Computed values

At the PBEsol+DMFT level, Cr₃Se₄ in P1̄ ((001) biaxial strain, ε = -1.5%) shows a largest paramagnetic-state d-shell local moment at long times of 3.332 μB and a max. d-shell μ_inst of 3.567 μB.
At the M08-SO level, CuSrSF in P4/nmm (uniaxially strained by -3.6% along [001]) shows a calculated E_g (direct) of 5.473 eV and a median optical transition energy of 10.60 eV. As measured, unstrained CuSrSF (P4/nmm) has a band gap of 3.1 eV.
At the TM level, InCuSn8 in C222 (remark: doubtful: it includes the strain energy of another functional's geometry) shows an E_f of 0.0 eV/atom.
At the CHGNet 0.3.0+D3(BJ) (machine-learned potential) level, ordered CdSe₀.₅Te₀.₅ in P4̄m2 (uniaxially strained by +3% along [100]) (remark: without LO-TO splitting) shows a highest optical phonon frequency at Γ of 136 cm⁻¹.
According to DFT (PBEsol), BiLiBa in P6₃/mmc has a min. optical phonon freq. at Γ (imag. as negative) of 54.54 cm⁻¹.
At the r2SCAN meta-GGA level, Ru₃Ge in P6₃/mmc shows a mass density of 11.35 g/cm³, a mean NN distance of 2.634 Å, a cell parameter a of 5.460 Å, a lattice parameter c of 4.258 Å and a ⟨d⟩ from the Ru site to its 12 NNs of 2.692 Å.
According to HSE06 hybrid DFT, GaTiBr₆ in R3̄ has an E_f of -1.0 eV/atom.
According to MS-B86bl, Ti2ZrSe2Te4 in P3m1 (+1.6% biaxial strain in the (0001) plane) has a density of states within about 0.2 eV of the Fermi energy of 0.541 states/eV per atom.
At the r2SCAN meta-GGA level, Al₄LaCa in F4̄3m shows an average volume per atom of 22 Å^3/atom.
According to rigid-ion Morse (force field), ilmenite-type MgGeO₃ (uniaxially strained by -1% along [0001]) has an E_strain of 0.855 meV/atom and a tension-positive uniaxial stress of -2.776 GPa.
At the rMS-RPBEl level, ZrVS2Se2 in P-6m2 (on the lattice of MoVS2Se2) shows a density of states within about 0.2 eV of the Fermi energy of 0.464 states/eV per atom, a spin polarization near the Fermi level of -21.49 % and a largest local magnetic moment (spin contribution) of 0.970 μB.
At the CHGNet 0.3.0 (machine-learned potential) level, TaV₂MgO₆ in R3 shows a Voigt–Reuss–Hill shear modulus of 33.89 GPa, an aggregate Young's modulus Y (VRH) of 92.20 GPa, a single-crystal elastic constant C11 of 164.8 GPa, a single-crystal elastic constant C12 of 92.37 GPa, a single-crystal elastic constant C13 of 83.03 GPa and a single-crystal elastic constant C33 of 146.3 GPa.
According to HSE06 hybrid DFT, Pt3Ir2Al in Cmmm has an average volume per atom of 14 Å^3/atom.
At the r2SCAN meta-GGA level, CrFe2Al in P4/mmm shows an E_f of 0.1 eV/atom.
According to r2SCAN meta-GGA, Ni₉Pt₂Co in P3̄m1 ((0001) biaxial strain, ε = -0.5%) has a density of states within about 0.4 eV of the Fermi energy of 0.907 states/eV per atom, a spin polarization near the Fermi level of -66.41 %, a largest local magnetic moment (spin contribution) of 2.002 μB, an E_strain of 0.854 meV/atom and a half-trace of the in-plane stress tensor (compression negative) of -2.321 GPa.
According to HSE06 hybrid DFT, Pt₃Ta in I4/mmm has a min. optical phonon freq. at Γ (imag. as negative) of 74.77 cm⁻¹.